Simulation summary

compound	space group	case	method	result	lab value
GaP	-	sheet	r²SCAN	lowest optical phonon at the zone centre (negative if imaginary) -79.74 cm⁻¹	-
palladium monoselenide	F-43m, No. 216	-	r²SCAN	density 6.828 g/cm³; mean distance to the nearest neighbour 2.446 Å; lattice constant a 5.650 Å; shortest distance from Pd to another atom 2.446 Å	PdSe (P42/m): density 7.8 g/cm³
Zn2SSe	P3m1, No. 156	uniaxially strained by +1.5% along [11-20], zero transverse strain	GGA-PBE	lowest optical phonon at the zone centre (negative if imaginary) 64.08 cm⁻¹	-
perovskite SrTaNO2	-	-	r²SCAN	hole mass (harmonic mean over directions) 0.370 m_e	-
NbW2ReSe8	P3m1, No. 156	+4.5% [11-20]/[1-100] shear strain	PBE+D3(BJ)	mean distance to the nearest neighbour 2.531 Å; shortest distance from Re to its first shell of neighbours 2.499 Å; longest distance from Re to its first shell of neighbours 2.534 Å	-
HfSSe	-	2D sheet	WC+SOC	ionization energy 5.71 eV	-
hexagonal vanadium disilicide	-	-	GGA-PBE	elastic constant C33 438.0 GPa; elastic constant C44 134.4 GPa; Poisson's ratio (Hill average) 0.169; longitudinal speed of sound in a polycrystal 8.960 km/s; transverse speed of sound in a polycrystal 5.654 km/s; elastic Debye temperature 792.5 K	C33 422.3 GPa (experimental value quoted from Chu et al. 1996), C44 135.7 GPa (experimental value quoted from Chu et al. 1996), Poisson's ratio 0.158 (single crystal, Hill average of measured single-crystal elastic constants), longitudinal speed of sound 8.757 km/s (ultrasonic), transverse speed of sound 5.535 km/s (ultrasonic), Debye temperature 660 K (calorimetric, low-temperature specific heat)
MnVC2	P-6m2	-3% uniaxial strain along [0001]	rSCAN	density of states within about 0.2 eV of the Fermi level 0.372 states/eV per atom; mean Fermi velocity 2.493 10⁵ m/s	-
face-centered cubic elemental cadmium	-	-	GGA-PBEsol	density 8.904 g/cm³; mean distance to the nearest neighbour 3.095 Å; lattice constant a 4.377 Å; mean distance from the Cd site to its 12 nearest neighbours 3.095 Å	Cd (P63/mmc): density 8.69 g/cm³ (273 K, rolled)
Rb2AuGaH6	Fm-3m, No. 225	-	MS2	density of states within about 0.2 eV of the Fermi level 0.143 states/eV per atom	-
1T-SnSe2	P-3m1	at 6 GPa	LDA	volume 21.9 Å³ per atom	SnSe2 (P-3m1) at ambient pressure: volume 25.64 Å³/atom (diffraction)
rock-salt NaCl	-	-	GGA-PBE	lattice constant a 5.693 Å; density 2.103 g/cm³; mean distance to the nearest neighbour 2.847 Å	a = 5.6 Å (single crystal), density 2.17 g/cm³ (halite, 298 K)